DFT results

In4NPAs2 (space group P3m1) | PET-MAD-S 1.6 (machine-learned potential) | formation energy from the elements: -0.15 eV/atom
CsAcSe$_{2}$ (space group #194) | SevenNet-l3i5 (machine-learned potential) | formation energy from the elements: -1.80 eV/atom
H$_{2}$Zn$_{2}$O$_{3}$ (space group #164) | rev-vdW-DF2 | compression modulus: 68 GPa
CdHfF$_{6}$ (space group #143) | BEEF-vdW (remark: doubtful: it includes the strain energy of another functional's geometry) | formation energy from the elements: -3.25 eV/atom
Sr2Ni3O5 (space group Cmmm) | DFT-r2SCAN | ρ: 5.553 g/cm³ | mean nearest-neighbour distance: 2.022 Å | lattice parameter a: 3.758 Å | lattice parameter b: 19.40 Å | lattice parameter c: 3.538 Å | mean bond length between the Ni site and its 4 nearest neighbours: 1.894 Å
TaZrTi$_{2}$O$_{8}$ (space group #89) | DFT-PBEsol | volume: 10.2 Å³ per atom
Al5P3As2 (space group C2) | DFT (LDA) | formation energy from the elements: -0.55 eV/atom
RbKNaAuF6 (space group F-43m) | PBEsol+SOC | density of states within about 0.2 eV of the Fermi energy: 0.914 states/eV per atom
face-centered cubic Kr | HSE12 | electron effective mass m*: 0.46 m0; vs measured: electron mass 0.5 m_e (solid, from Wannier series of methyl iodide impurity, impurity absorption spectra)
Ta$_{2}$WFe (space group #123), ferromagnetic (110) sheets with alternating magnetization | r²SCAN-L | magnetic moment: 0.00 Bohr magnetons per atom
Sn4Se3SC4N4F4 (space group Pm), +0.75% biaxial strain in the (001) plane | r²SCAN+rVV10 | longest F bond length in the first coordination shell: 2.564 Å | out-of-plane strain ε$_{⊥}$ for the (001) orientation: -1.106 %
CuPt-ordered InGaAs$_{2}$ (space group #160) | PET-MAD-S 1.6 (machine-learned potential) | energy difference ΔE with respect to the Cmmm phase: -618.0 meV per atom
B2 VRu, CsCl-type input structure | DFT (LDA) | formation energy from the elements: -0.19 eV/atom
Cu2Se (space group Pn-3m) | CHGNet 0.3.0 (machine-learned potential) | arithmetic mean of the Voigt and Reuss shear moduli: 7.83 GPa | VRH-averaged elastic modulus E: 22.77 GPa | elastic constant C$_{11}$: 91.47 GPa | elastic constant C$_{12}$: 78.79 GPa | elastic constant C$_{44}$: 9.02 GPa | ν$_{VRH}$: 0.454
Li$_{6}$AsSb (space group #187) | DFT-PBEsol | volume: 17.5 Å³ per atom
pyrochlore In$_{2}$Si$_{2}$O$_{7}$ | DFT-HSE06 | volume: 9.5 Å³ per atom; vs measured: In2Si2O7 (C2/m): volume 11.89 Å³/atom (300 K, diffraction)
MnFeCo$_{3}$Ni$_{2}$Pd (space group #15) | DFT-HSE06 | magnetic moment: 1.88 Bohr magnetons per atom
SnMg$_{4}$O$_{5}$ (space group #139) | MACE-MPA-0 (machine-learned potential) (remark: without LO-TO splitting) | maximum zone-center phonon frequency (no LO-TO splitting): 553 cm⁻¹
Sc$_{3}$NiGa$_{3}$Ge$_{2}$ (space group #189) | DFT-r2SCAN | formation energy from the elements: -0.74 eV/atom
ZrIr$_{2}$Si (space group #63), -2.25% equibiaxial strain in (010) | DFT-r2SCAN | density of states within about 0.2 eV of the Fermi energy: 0.544 states/eV per atom | E$_{strain}$: 23.86 meV per atom | average in-plane stress (σ$_{xx}$ + σ$_{yy}$)/2 (tensile > 0): -11.03 GPa
GeSb$_{2}$Se$_{2}$Te$_{2}$ (space group #166) | WC (remark: doubtful: it includes the strain energy of another functional's geometry) | formation energy from the elements: -0.01 eV/atom
Cr2TaNbC4 (space group R3m), R3m order with 30% unlike pairs | PET-OMat-S (machine-learned potential) | compression modulus: 239 GPa
Fe5Pt4Ni (space group Pmmm) | MACE-MPA-0 (machine-learned potential) | formation energy from the elements: -0.19 eV/atom
Cu2InSn (space group Amm2) | DFT-PBEsol | compression modulus: 89 GPa